[PET-OMAD-S+D3(BJ) (machine-learned potential)] AuInCl4 (space group C2/m): lowest optical phonon at the zone centre (negative if imaginary) = -113.4 cm⁻¹
[CHGNet 0.3.0 (machine-learned potential)] SrRuO3 (space group Imma), +3% biaxial strain in the (001) plane: volume = 12.9 Å³/atom [lab value: unstrained SrRuO3 (Pnma): volume 12.08 Å³/atom (diffraction)]
[revTPSS] ZnSiSb2 (space group R3m): density of states within about 0.2 eV of the Fermi level = 0.218 states/eV per atom, mean Fermi velocity = 4.651 10⁵ m/s
[LDA] IrRhAl2 (space group P4/mmm), -1% biaxial strain parallel to (001) (remark: without LO-TO splitting): highest zone-center phonon = 445 cm-1
[PBE] Mn2AlO4 (space group Imma), (001) biaxial strain, ε∥ = +1.5%, ε⊥ = 0: magnetic moment = 0.00 μB/atom
[PBE0@PBE] YAlO3 (space group R-3c), +1.5% biaxial strain parallel to (0001): computed band gap = 7.58 eV
[MEAM (force field)] MgLi2 (space group Fd-3m), +1% biaxial strain parallel to (001) (remark: without LO-TO splitting): highest zone-center phonon = 411 cm-1
[PW91] Zn6Se5Te (space group R3) (remark: doubtful: it includes the strain energy of another functional's geometry): formation energy = -0.65 eV/atom
[RPBE] NiO, two-dimensional crystal, uniaxially strained in-plane by -2.4%, normal to a shortest lattice vector: work function = 4.41 eV
[LDA] SnGeSSe (space group Pmc21): volume = 22.3 Å³/atom
[PBE] Tb2FeC4 (space group Ibam): lattice constant a = 7.473 Å, lattice constant b = 9.711 Å, lattice constant c = 5.057 Å
[PET-OMAD-S (machine-learned potential)] Ga2ScB3As6 (space group P3m1) (remark: without LO-TO splitting): highest zone-center phonon = 654 cm-1
[PBEsol] RbBiO3 (space group Pm-3m), uniaxial strain ∥ [110]: -1.6%: density = 7.395 g/cm³, mean distance to the nearest neighbour = 2.294 Å, shortest distance from Bi to its first shell of neighbours = 2.122 Å, longest distance from Bi to its first shell of neighbours = 2.135 Å, mean transverse strain = 0.401 %
[r²SCAN] Ir3Si (space group Pm-3m), on the lattice of Ni3Si (remark: without LO-TO splitting): highest zone-center phonon = 439 cm-1
[r²SCAN] CsAsCl4 (space group Cmmm) (remark: doubtful): electron effective mass = 0.77 m_e
[r²SCAN] MgMnZn8O10 (space group P3m1): computed gap between filled and empty bands at the mesh's k-points, which can be wider than the band gap (0 if under 0.1 eV) = 0.00 eV
[PBE] YSc4N5 (space group Immm), -1% biaxial strain parallel to (100): volume = 12.0 Å³/atom
[PBEsol] NiIn4 (space group I4/mmm): density of states within about 0.2 eV of the Fermi level = 0.449 states/eV per atom
[PET-OMat-S+D3(BJ) (machine-learned potential)] HfSnSSe3 (space group P3m1), at 1.5 GPa (remark: without LO-TO splitting): highest zone-center phonon = 329 cm-1
[PET-OMAD-S (machine-learned potential)] GeSc2Se2Te2 (space group Imm2): formation energy = -0.99 eV/atom
[r²SCAN] YLuAl2O6 (space group I-42m): lowest optical phonon at the zone centre (negative if imaginary) = -190.5 cm⁻¹
[r²SCAN] MoSn2 (space group P6222), cell parameters taken from MoPb2: elastic constant C33 = 177.1 GPa, elastic constant C44 = 53.10 GPa, Poisson's ratio (Hill average) = 0.225, longitudinal speed of sound in a polycrystal = 3.893 km/s, transverse speed of sound in a polycrystal = 2.318 km/s, elastic Debye temperature = 272.4 K
[LDA] Co2PdFe (space group P21/m): magnetic moment = 1.53 μB/atom
[PBE] FeTe, two-dimensional crystal (remark: doubtful): density of states within about 0.2 eV of the Fermi level = 0.520 states/eV per atom, spin polarisation near the Fermi level = 13.52 %
[r²SCAN] CuTe (space group F-43m): density of states within about 0.2 eV of the Fermi level = 0.735 states/eV per atom, mean Fermi velocity = 6.324 10⁵ m/s, shear modulus (Hill average) = 8.21 GPa, Young's modulus (Hill average) = 23.59 GPa, elastic constant C11 = 67.36 GPa, elastic constant C12 = 59.78 GPa
[PBEsol] GeSiCSn (space group R3m), +1.5% shear strain between [1-100] and [11-20]: density of states within about 0.2 eV of the Fermi level = 0.052 states/eV per atom, energy relative to the unstrained cell = 0.877 meV/atom, shear stress = 1.013 GPa
[PBE] TiCoAl2 (space group P4/mmm): density = 4.808 g/cm³, mean distance to the nearest neighbour = 2.560 Å, lattice constant a = 2.835 Å, lattice constant c = 6.909 Å, mean distance from the Al site to its 12 nearest neighbours = 2.715 Å
[PBE] Pb2SnTiO6 (space group Pmm2): lowest optical phonon at the zone centre (negative if imaginary) = 46.83 cm⁻¹, mean electronic relative permittivity = 5.744
[rev-vdW-DF2] WCrTe4 (space group P-6m2), -1.2% biaxial strain parallel to (0001): strain normal to the (0001) plane = 0.859 %
[PBEsol] Pd2GeSi (space group P21/m), +2.4% biaxial strain in the (001) plane: lattice constant a = 5.803 Å, lattice constant b = 3.557 Å, lattice constant c = 6.024 Å, density = 8.376 g/cm³, mean distance to the nearest neighbour = 2.464 Å, shortest distance from Pd to its first shell of neighbours = 2.437 Å
[LDA] Fe2Co4InSi (space group R-3m) (remark: doubtful: it includes the strain energy of another functional's geometry): formation energy = -0.11 eV/atom
[r²SCAN] SrGaSn (space group P63/mmc) (remark: without LO-TO splitting): highest zone-center phonon = 199 cm-1